Calculated properties

A S_i⁰ center in Rb2CoNi2S4 [Fmmm, orthorhombic] (36 atoms/cell) was studied in GGA-PBEsol, where its density of states within about 0.4 eV of the Fermi level equals 0.335 states/eV per atom, its spin polarisation near the Fermi level equals -62.96 %, its net spin moment of the cell equals 4 μB and its largest spin moment on one atom equals 0.901 μB. Within MS-B86bl, TaWMo2C4 [P3m1, trigonal] is found to have a density of states within about 0.4 eV of the Fermi level of 0.341 states/eV per atom. Within GGA-PBEsol, a K_Ba center in Ba2ZnAl7 [P-4m2, tetragonal] (1 out of 8) is found to have a density of states within about 0.4 eV of the Fermi level of 0.314 states/eV per atom. hcp cobalt metal was studied in r2SCAN+rVV10, where its density of states within about 0.4 eV of the Fermi level equals 0.833 states/eV per atom, its spin polarisation near the Fermi level equals -67.10 % and its largest spin moment on one atom equals 1.799 μB. As measured, it has an ordered moment of 1.71 μB (powder, for Co).